Calculated properties

According to PBE+D3, InGa3S4 [P3m1] has a cell volume per atom of 23.1 Å³/atom.
According to DFT-LDA, cubic Fe<sub>3</sub>RhN [Pm-3m] has a cell volume per atom of 10.1 Å³/atom.
According to GGA-PBE, chalcopyrite CdGeP2 [I-42d] has a cell volume per atom of 23.4 Å³/atom. When it is measured, the volume is 22.15 Å³/atom (diffraction).
According to GGA-PBE, trigonal PbSi<sub>5</sub>Ge<sub>6</sub> [P3m1] (uniaxially strained by -2% along [0001]) has a cell volume per atom of 23.4 Å³/atom.
At the r²SCAN level, hexagonal ZrTi<sub>2</sub> [P6/mmm] ((0001) in-plane biaxial strain of +1.5%) shows a cell volume per atom of 19.8 Å³/atom.
At the GGA-PBEsol level, Y2Se2HI [Pmm2] (+3% biaxial strain in the (010) plane) shows a cell volume per atom of 24.5 Å³/atom.
At the PET-OMat-S (machine-learned potential) level, honeycomb Na<sub>2</sub>IrO<sub>3</sub> shows a cell volume per atom of 11.7 Å³/atom.
At the MACE-MPA-0 (machine-learned potential) level, orthorhombic Sr<sub>6</sub>SnGeO<sub>2</sub> [Imm2] shows a cell volume per atom of 26.6 Å³/atom.
According to CHGNet 0.3.0 (machine-learned potential), orthorhombic ZnSiN<sub>2</sub> (uniaxially strained by -3% along [010]) has a cell volume per atom of 10.4 Å³/atom.
According to MACE-MPA-0 (machine-learned potential), orthorhombic Sr<sub>2</sub>HfPbO<sub>6</sub> [Amm2] has a cell volume per atom of 15.1 Å³/atom.
According to rev-vdW-DF2, 1T-SnSe<sub>2</sub> [P-3m1] has a cell volume per atom of 26.9 Å³/atom. Experimentally, SnSe2 (P-3m1) has a volume of 25.74 Å³/atom (diffraction).
At the PBE+D3(BJ) level, monoclinic ordered Hf<sub>0.5</sub>Ti<sub>0.5</sub>Se<sub>2</sub> [C2/m] ((001) in-plane biaxial strain of -1.5%) shows a cell volume per atom of 22.0 Å³/atom.
At the GGA-PBE level, monoclinic TaVMoSi<sub>6</sub> [P2] shows a cell volume per atom of 13.7 Å³/atom.
According to PET-OMAD-S+D3(BJ) (machine-learned potential), In2TeSe [R3m] (-4.5% biaxial strain in the (0001) plane) has a cell volume per atom of 28.0 Å³/atom.
According to PW91, tetragonal ordered In<sub>0.5</sub>Al<sub>0.5</sub>N [P4/mmm] has a cell volume per atom of 11.0 Å³/atom.
At the PET-OMAD-S (machine-learned potential) level, tetragonal Ta<sub>2</sub>Nb<sub>2</sub>CN<sub>3</sub> [I4/mmm] ((001) in-plane biaxial strain of +3%) shows a cell volume per atom of 11.1 Å³/atom.
According to DFT-LDA, HfSnO4 [P-4m2] has a cell volume per atom of 10.9 Å³/atom.
At the PBE+D3(BJ) level, InGaSe2Te [R3m] shows a cell volume per atom of 24.6 Å³/atom.
At the GGA-PBEsol level, orthorhombic CuGaSTe [Pmm2] shows a cell volume per atom of 22.5 Å³/atom.
According to GGA-PBE, trigonal Pb<sub>2</sub>ZnSTe<sub>2</sub> [P3m1] has a cell volume per atom of 36.1 Å³/atom.
At the PBE+D3(BJ) level, hexagonal TaReS<sub>4</sub> [P-6m2] shows a cell volume per atom of 17.9 Å³/atom.
At the GGA-PBE level, monoclinic LaAgSTe [P2<sub>1</sub>/c] shows a cell volume per atom of 25.7 Å³/atom.
At the GGA-PBE level, tetragonal CsAuI3 [I4/mmm] shows a cell volume per atom of 44.9 Å³/atom. In experiments on it, the volume is 41.49 Å³/atom (297 K, diffraction).
According to Stillinger-Weber (force field), orthorhombic CdHg<sub>2</sub>Se<sub>3</sub> [C222] has a cell volume per atom of 28.0 Å³/atom.
According to GGA-PBEsol, monoclinic HfZrTi<sub>2</sub>O<sub>8</sub> [P2] (uniaxially strained by +0.5% along [010]) has a cell volume per atom of 11.2 Å³/atom.
At the GGA-PBE level, monoclinic Mn<sub>2</sub>AlSb [P2<sub>1</sub>] ((100) in-plane biaxial strain of -0.8%) shows a cell volume per atom of 15.1 Å³/atom.
According to PET-OMat-S (machine-learned potential), Sn2Ge3Si3 [Cm] has a cell volume per atom of 25.2 Å³/atom.
At the PET-OMat-S (machine-learned potential) level, trigonal ordered InP<sub>0.5</sub>Sb<sub>0.5</sub> [P3m1] shows a cell volume per atom of 31.4 Å³/atom.
According to GGA-PBE, orthorhombic Cd<sub>3</sub>CoSe<sub>2</sub>S<sub>2</sub> [Amm2] ((100)-layered antiferromagnetic order) has a cell volume per atom of 25.6 Å³/atom.
According to PET-OMAD-S (machine-learned potential), rhombohedral Pb<sub>2</sub>CGe [R3m] has a cell volume per atom of 24.6 Å³/atom.
At the r²SCAN level, hexagonal Be<sub>5</sub>Hf [P6/mmm] shows a cell volume per atom of 10.1 Å³/atom.
At the PET-MAD-S 1.6 (machine-learned potential) level, K2PbClF6 [Fm-3m] shows a cell volume per atom of 21.2 Å³/atom.